We ran DFT (PBE) on a neutral missing O atom (V_O) (site 1 of 2) in LaSi2TaO8 (space group I-4m2) (calculated in a cell of 36 atoms) and found that its calculated maximum bandgap in the neighbourhood of the Fermi energy is 1.594 eV and its calculated HOMO-LUMO gap is 1.594 eV. When Se substituting for S in BiSbSTe2 (space group R3m) (1 in 7) is calculated with r²SCAN+D3(BJ), the calculated maximum bandgap in the neighbourhood of the Fermi energy is 0.265 eV and the calculated HOMO-LUMO gap is 0.265 eV. As measured, undoped BaTiO3 (Pm-3m) has a band gap of 3.41 eV (thermal gap from high-temperature equilibrium conductivity (above 600 C), conductivity minimum vs PO2). When Nb substituting for Ti in cubic BaTiO3 (space group Pm-3m) (1 in 8) is calculated with PW91, the calculated maximum bandgap in the neighbourhood of the Fermi energy is 1.804 eV and the calculated HOMO-LUMO gap is 0.000 eV. When Sn2S3Se (space group P3m1) is calculated with PBE0@PBE, the calculated maximum bandgap in the neighbourhood of the Fermi energy is 2.000 eV and the calculated HOMO-LUMO gap is 2.000 eV. When Mg2CdZnO4 (space group P4/mmm) is calculated with HSE06@PBE, the calculated maximum bandgap in the neighbourhood of the Fermi energy is 1.621 eV and the calculated HOMO-LUMO gap is 1.621 eV. We ran HSE03 on Y2PF3 (space group Cmmm) and found that its calculated maximum bandgap in the neighbourhood of the Fermi energy is 1.508 eV and its calculated HOMO-LUMO gap is 1.508 eV. We ran PBE+D3(BJ) on a neutral missing In atom (V_In) in InGa2AlO6 (space group R3) (calculated in a cell of 40 atoms) and found that its calculated maximum bandgap in the neighbourhood of the Fermi energy is 2.543 eV and its calculated HOMO-LUMO gap is 0.044 eV. We ran DFT (PBE) on a substitutional Sb impurity at the S site (Sb_S) (4-fold site) in CdBiS2Br (space group C2/m) (1/12 substitution) (remark: doubtful: the moment doesn't fit the electron count, so bands are partly filled on this k-mesh) and found that its calculated maximum bandgap in the neighbourhood of the Fermi energy is 0.960 eV and its calculated HOMO-LUMO gap is 0.000 eV. When undoped Mg2Ge (Fm-3m) is measured, the band gap is 0.57 eV (optical indirect gap). We ran r2SCAN meta-GGA on a neutral Li interstitial in antifluorite Mg2Ge (space group Fm-3m) (24-atom cell) and found that its calculated maximum bandgap in the neighbourhood of the Fermi energy is 0.260 eV and its calculated HOMO-LUMO gap is 0.000 eV. When a substitutional Ge impurity at the Si site (Ge_Si) (site 1 of 2) in HfZrSi2O8 (space group I-4) (1/4 substitution) is calculated with DFT (PBE), the calculated maximum bandgap in the neighbourhood of the Fermi energy is 4.229 eV and the calculated HOMO-LUMO gap is 4.229 eV. Measurements on Mg0.4Zn0.6O (alloy, wurtzite, P63mc) find an optical gap of 4.35 eV (film, 298 K, approximate, excitonic absorption edge, barrier layers, optical transmittance). We ran r²SCAN+D3(BJ) on a substitutional Ag impurity at the Mg site (Ag_Mg) in ordered Mg0.4Zn0.6O (space group R-3m) (1/8 substitution) and found that its calculated maximum bandgap in the neighbourhood of the Fermi energy is 1.187 eV and its calculated HOMO-LUMO gap is 0.000 eV. When a neutral missing La atom (V_La) in La2O2Se (space group C2/m) (biaxially strained by +1% in the (10-10) plane, cell of 30 atoms) is calculated with DFT (PBEsol), the calculated maximum bandgap in the neighbourhood of the Fermi energy is 2.723 eV and the calculated HOMO-LUMO gap is 0.000 eV.